Calculated properties

Formula & Symmetry & System & Method & Remark & Result & measured \\
\hline
ordered Sb$_{0.5}$P$_{0.5}$As$_{2}$Al$_{2}$ & Imm2 & - & r2SCAN-L & - & V/N 24 Å3/atom & - \\
C$_{6}$H$_{6}$O$_{4}$ & P2$_{1}$ & - & r2SCANh & - & calculated band gap 4.5 eV & - \\
IrRh6Cd & P4/mmm & - & hybrid DFT (HSE06) & - & Voigt–Reuss–Hill shear modulus 138.6 GPa; E$_{VRH}$ 351.6 GPa; elastic stiffness coefficient c$_{11}$ 414.2 GPa; elastic stiffness coefficient c$_{12}$ 179.7 GPa; elastic stiffness coefficient c$_{13}$ 179.9 GPa; elastic stiffness coefficient c$_{33}$ 377.4 GPa & - \\
BaZrP2 & P4/nmm & - & SOGGA & - & calculated band gap 0.0 eV & - \\
cubic perovskite BaVO$_{3}$ & - & -3% [111] uniaxial strain & LAK & doubtful & largest local spin magnetic moment μ$_{spin}$ 1.056 Bohr magnetons & - \\
Ru$_{4}$Fe$_{2}$NiAl$_{7}$ & C2/m & - & DFT-PBEsol & - & magnetic moment 0.2 Bohr magnetons per atom & - \\
FeGa$_{2}$Al$_{6}$ & P$\bar{6}$2m & - & DFT (r2SCAN) & - & density ρ 4.278 g cm⁻³; average nearest-neighbor distance 2.511 Å; a-axis lattice constant 7.006 Å; lattice parameter c 3.262 Å; average Fe-site bond length (9 nearest neighbors) 2.461 Å & - \\
Pb$_{2}$Si$_{7}$C & R3m & - & PET-OMat-S (machine-learned potential) & - & bulk modulus B$_{0}$ 70 GPa & - \\
Ni3Te4 & R-3m & at 10 GPa & HISS & - & V/N 18 Å3/atom & - \\
face-centered cubic Ar & - & - & DFT (LDA) & - & electron band mass 0.60 mₑ & electron mass = 0.5 m_e (solid, from Wannier series of Xe impurity, impurity exciton spectra) \\
TiCo$_{2}$Sn & P4/mmm & - & DFT-PBEsol & - & density of states N(E) averaged over approximately E$_{F}$ ± 0.2 eV 0.770 states/eV per atom; Fermi-surface average of v$_{F}$ 1.956 10⁵ m/s; spin polarisation of the electronic states near the Fermi level -29.24 %; largest local spin magnetic moment μ$_{spin}$ 0.741 Bohr magnetons & TiCo2Sn (Fm-3m): ordered moment = 1.03 μB (for Co, Moment per Co) \\
C8H26Al2N4 & P-1 & - & HSE06+D3 & - & V/N 8 Å3/atom & - \\
ZrV$_{2}$C$_{2}$ & Immm & with the lattice vectors of ZrNb$_{2}$C$_{2}$ & DFT-PBEsol & - & density of states N(E) averaged over approximately E$_{F}$ ± 0.2 eV 0.476 states/eV per atom & - \\
PdAuAl$_{2}$ & Fm$\bar{3}$m & - & DFT-PBEsol & - & density of states N(E) averaged over approximately E$_{F}$ ± 0.4 eV 0.216 states/eV per atom; structural energy difference relative to the P$\bar{3}$m1 form -109.7 meV/atom & - \\
HfTiRuFe & P4mm & - & DFT-PBEsol & - & density of states N(E) averaged over approximately E$_{F}$ ± 0.2 eV 0.390 states/eV per atom & - \\
CuO & P4$_{2}$/mmc & - & DFT-PBEsol & - & V/N 11 Å3/atom & CuO (C2/c): volume = 10.13 Å³/atom (diffraction) \\